Computed values

tetragonal NbSbO5 (space group P4/n)
functional: PET-OMat-S (machine-learned potential)
atomic volume: 14.4 Å3/atom

hexagonal Ba2AgCuP2 (space group P-6m2)
functional: vdW-DF-cx
formation energy per atom: -0.79 eV/atom

tetragonal Co4Zn (space group I4/m)
functional: LDA
density of states within about 0.2 eV of the Fermi energy: 1.309 states/eV per atom
degree of spin polarisation around EF: -66.95 %
max. atomic spin moment ms: 1.441 μB

hexagonal FeGe
functional: TM
atomic volume: 13.9 Å3/atom
measured: FeGe (P213): volume 12.89 Å³/atom (diffraction)

cubic InS (space group F-43m)
functional: optB88-vdW
formation energy per atom: -0.37 eV/atom
measured: InS (Pnnm): formation enthalpy -32 kcal/mol (298 K)

tetragonal Ru3ZnSi2 (space group P4/mmm)
functional: MACE-MPA-0 (machine-learned potential)
atomic volume: 13.0 Å3/atom

tetragonal LiNi2P2 (space group I4/mmm)
functional: PBEsol
remark: without LO-TO splitting
top zone-centre optical mode: 498 cm^-1

tetragonal YZrC2 (space group P4/mmm)
functional: MACE-MPA-0 (machine-learned potential)
lowest zone-center optical phonon frequency (negative if imaginary): -65.44 cm^-1